Simulation summary

[GFN1-xTB (tight binding)] trigonal SnSi5Ge6 (space group P3m1): volume = 23.9 Å³ per atom
[GFN1-xTB (tight binding)] rhodium, at 3 gigapascals: volume = 14.0 Å³ per atom [experiment: Rh (Fm-3m) at ambient pressure: volume = 13.75 Å³/atom (diffraction)]
[DFT (PBE)] Sn3SiC4 (space group P-43m), -1.2% biaxial strain in the (001) plane: volume = 14.5 Å³ per atom
[PET-MAD-S 1.6 (machine-learned potential)] hexagonal potassium phosphide (space group P63/mmc): volume = 35.2 Å³ per atom
[DFT (PBEsol)] MgCdZnO3 (space group P-3m1), P-3m1 order with 0% unlike pairs: volume = 10.7 Å³ per atom
[PET-OMat-S (machine-learned potential)] trigonal Fe2Mn (space group P-3m1), (0001)-plane biaxial strain: -3%: volume = 10.2 Å³ per atom
[PET-OMAD-S (machine-learned potential)] InAl2PAs2 (space group Imm2): volume = 23.6 Å³ per atom
[DFT (LDA)] rhombohedral Sn2SeTe (space group R-3m): volume = 28.0 Å³ per atom
[PBE+U] hexagonal GaRu6GdGe5 (space group P6mm): volume = 16.0 Å³ per atom
[MACE-MPA-0 (machine-learned potential)] YbSi (space group Cmcm): volume = 22.7 Å³ per atom
[DFT (r2SCAN)] monoclinic Nb3TaSe8 (space group P2/m), under uniaxial strain of -0.75% in the [100] direction: volume = 22.4 Å³ per atom
[DFT (PBEsol)] Ca3Ga (space group Fm-3m): volume = 29.1 Å³ per atom
[DFT (PBE)] Fe2PtNi9 (space group P4/mmm), +2% uniaxial strain along [100]: volume = 11.5 Å³ per atom
[SevenNet-l3i5 (machine-learned potential)] SnPb2SiGe4 (space group Amm2), +0.75% biaxial strain in the (010) plane: volume = 29.2 Å³ per atom
[DFT (PBE)] CdZnS2 (space group P3m1): volume = 23.1 Å³ per atom
[DFT (PBE)] monoclinic GeBiSbTe4 (space group P2/m): volume = 31.4 Å³ per atom
[DFT (PBEsol)] trigonal Ga3InSb3As (space group P3m1): volume = 28.6 Å³ per atom
[GFN1-xTB (tight binding)] rhombohedral SnGe2Si5 (space group R3m): volume = 23.6 Å³ per atom
[GFN1-xTB (tight binding)] orthorhombic SiGe (space group Pmma), under uniaxial strain of -1.6% in the [001] direction: volume = 23.0 Å³ per atom
[DFT (PBEsol)] orthorhombic Ni2CoMn (space group Pmmm), under uniaxial strain of -0.8% in the [100] direction: volume = 10.6 Å³ per atom
[PET-OMat-S (machine-learned potential)] FePt2Ni2 (space group Imm2): volume = 13.2 Å³ per atom
[DFT (PBE)] hcp osmium, at 4 gigapascals: volume = 14.1 Å³ per atom [experiment: Os (P63/mmc) at ambient pressure: volume = 13.98 Å³/atom (diffraction)]
[EAM (force field)] tetragonal Al6WTi (space group P4/mmm) (remark: doubtful: it relaxed to a cell whose proportions differ from the given one's by over 8%): volume = 16.8 Å³ per atom
[SevenNet-0 (machine-learned potential)] tetragonal TlZnLuC2 (space group P-4m2): volume = 17.1 Å³ per atom
[rigid-ion Morse (force field)] tetragonal Zn3MgO4 (space group I-42m), (100)-plane biaxial strain: -3%: volume = 11.6 Å³ per atom
[CHGNet 0.3.0 (machine-learned potential)] cubic MoCsF3 (space group Pm-3m): volume = 19.7 Å³ per atom
[DFT (PBE)] Li4MnCo3O8 (space group R-3m), -1% biaxial strain in the (0001) plane: volume = 8.2 Å³ per atom
[DFT (LDA)] In2TeS (space group Amm2): volume = 26.6 Å³ per atom
[vdW-DF-C09] tetragonal In4CuAg (space group I422), under uniaxial strain of +1% in the [001] direction: volume = 20.8 Å³ per atom
[DFT (LDA)] rock-salt tin telluride, at 0.5 gigapascals: volume = 30.2 Å³ per atom [experiment: SnTe (Fm-3m) at ambient pressure: volume = 31.11 Å³/atom (diffraction)]
[PET-OMat-S (machine-learned potential)] tetragonal GaCuSrP2 (space group I-4m2): volume = 19.5 Å³ per atom
[DFT (PBEsol)] orthorhombic W3Ta2CN4 (space group Amm2), under uniaxial strain of +1% in the [001] direction: volume = 10.4 Å³ per atom